DFT results

* Ti2NbIn [Fm-3m], (110) surface, 6.9 Å film: PET-OMAD-S (machine-learned potential) surface energy 1.78 J m-2
* NbNi$_3$ [P6$_3$/mmc]: PBEsol mean atomic volume 11.9 Å³/atom; vs experimental value: NbNi3 (Pmmn): volume 12.32 Å³/atom (diffraction)
* pyrite-type N$_2$Si, copper on the silicon site (Cu$_{Si}$), 1 in every 8 substituted: vdW-DF2 substitution energy 4.66 eV
* SbPbF7 [P-1], Sn substituting for Pb, 1 in 4: HSE06 theoretical largest energy gap near the Fermi level 4.465 eV, theoretical occupied-unoccupied gap 4.465 eV
* SnTi$_5$, slab cut parallel to the (100) plane, ca. 8 Å thick, outermost titanium exchanged for hafnium: HISS WF 4.20 eV
* KLaO$_6$Ti$_2$ [C2/m], neutral vacant oxygen site (Va$_{O}$) (4-fold site), pure-element reservoirs, 30-atom supercell: PBEsol formation enthalpy 5.88 eV
* Cd3Zn2SeTe4 [I-4m2], (100) surface, 4.4 Å film: PBEsol valence band maximum below the vacuum level 5.24 eV
* Mo2SSe2Te [Cm]: HSE06+D3 theoretical minimum direct band gap 1.711 eV
* CuO$_7$P$_2$Zn [C2], arsenic on the oxygen site (As$_{O}$) (site 1 of 4), 1 in every 28 substituted: PBEsol cell spin magnetic moment 2.981 μB, largest atomic spin magnetic moment 0.641 μB
* (100) LiNa$_2$PSe$_4$ surface [I-4], film thickness 14.2 Å: PET-OMAD-S+D3(BJ) (machine-learned potential) surface energy 0.42 J m-2
* CoFeMo$_5$ [Amm2]: EAM (force field) B$_0$ 199 GPa
* CuGa$_2$NiZr$_8$ [P422]: r²SCAN+rVV10 mean atomic volume 19.4 Å³/atom
* (001) EuGa surface [C2/m], film thickness 10.5 Å: BEEF-vdW (remark: doubtful: it includes the strain energy of another functional's geometry) surface energy 0.62 J m-2
* Cu$_7$FeIn$_2$Mg$_2$ [Cmm2], dopants close together: r²SCAN+rVV10 density of states within about 0.4 eV of the Fermi energy 0.446 states/eV per atom, spin polarization near E$_F$ -13.79 %, cell spin magnetic moment 5.835 μB, largest atomic spin magnetic moment 2.977 μB
* AgSb2Te4 [R-3m], sheet, 1 layer: r²SCAN density of states within about 0.2 eV of the Fermi energy 0.418 states/eV per atom
* Ru2Co3Ni5 [P3m1], Pt substituting for Ni (site 4 of 5), 20% Pt: OFR2 density of states within about 0.4 eV of the Fermi energy 1.231 states/eV per atom, spin polarization near E$_F$ -37.98 %, cell spin magnetic moment 7.345 μB, largest atomic spin magnetic moment 1.854 μB